According to GFN1-xTB (tight binding), InB₃N₄ (P-43m, #215) has a cell volume per atom of 8.2 Å³ per atom.
According to rVV10, CoC₂N₂S₂ (C2/m, #12) (remark: doubtful) has a cell volume per atom of 15.3 Å³ per atom. Measurements on CoC2N2S2 (C2/m) find a volume of 16.55 Å³/atom (2 K, diffraction).
According to DFT-LDA, SnGe8Pb3 (Pmm2) has a cell volume per atom of 26.4 Å³ per atom.
According to PBE0, ordered Ga₀.₇₅Al₀.₂₅P₀.₅Sb₀.₅ (R3m, #160) has a cell volume per atom of 24.5 Å³ per atom.
At the BKS (force field) level, coesite (SiO2) (C2/c) (+2.4% biaxial strain in the (100) plane) shows a cell volume per atom of 11.9 Å³ per atom. Measurements on unstrained SiO2 (C2/c) find a volume of 11.38 Å³/atom (diffraction).
At the rVV10 level, MnCd₂I₅Cl (Cm, #8) (uniaxial strain ε = -1.5% along [100]) shows a cell volume per atom of 34.0 Å³ per atom.
At the DFT-LDA level, dizinc titanate (Fd-3m, #227) shows a cell volume per atom of 10.3 Å³ per atom. Experiment gives Zn2TiO4 (P4322) a volume of 10.81 Å³/atom (diffraction).
According to r²SCAN, Bi₃Cs₃Se₅S (Cm, #8) has a cell volume per atom of 33.7 Å³ per atom.
At the GGA-PBEsol level, B2PSb (R3m) (+1% uniaxial strain along [11-20]) shows a cell volume per atom of 14.7 Å³ per atom.
According to r²SCAN, rock-salt baria has a cell volume per atom of 21.3 Å³ per atom.
According to HISS, Cu₃Au₃Ti₂ZrHf₃ (Cmm2, #35) has a cell volume per atom of 17.3 Å³ per atom.
At the r²SCAN+rVV10 level, ordered ZrS₀.₅Se₀.₅Te (P3m1, #156) (ε_biax = -3% in the (0001) plane) shows a cell volume per atom of 26.5 Å³ per atom.